Calculated properties

Crystal, Space group, Case, Theory, Remark, Result, experiment
cobalt monoboride, #62, -, SevenNet-0 (machine-learned potential), -, cell volume per atom 7.7 Å^3/atom, volume 7.86 Å³/atom (diffraction)
rock-salt lead telluride, -, "(110)-oriented surface, 13.6 Å film", PBE0@PBE, -, CBM depth below vacuum 3.52 eV, "PbTe (cubic, Fm-3m): electron affinity 4.6 eV (298 K)"
MnP-type nickel monosilicide, #62, "substitutional gallium impurity at the silicon site, 1 in 16", DFT (LDA), doubtful: it includes the strain energy of another functional's geometry, substitutional energy 0.34 eV, -
GaAl2P3, C222, "neutral Al vacancy (site 3 of 3), 24-atom cell, from the pure elements", DFT (PBE), doubtful: it includes the strain energy of another functional's geometry, energy of formation 4.64 eV, -
zinc-blende InP, F-43m, "(110) surface, 6.3 Å film", PBE+D3(BJ), -, valence band maximum below the vacuum level 5.29 eV, "ionisation energy 5.69 eV ((110) face, photoelectric threshold)"
CsCl-type PdCu, -, "(110)-oriented surface, 8.5 Å film", WC, doubtful: it includes the strain energy of another functional's geometry, surface energy 1.70 J/m2, -
rubidium tungstate, #2, "neutral oxygen vacancy (site 1 of 3), 28-atom cell, from the pure elements", DFT (r2SCAN), doubtful: it includes the strain energy of another functional's geometry, energy of formation 5.05 eV, -
layered hexagonal aluminum nitride, -, "(10-10)-oriented surface, 5.7 Å film", HSE06@PBE, -, valence band maximum below the vacuum level 5.84 eV, "AlN (P63mc): ionisation energy 9.5 eV (air-exposed epitaxial film, unchanged after sputter and anneal, synchrotron ARUPS)"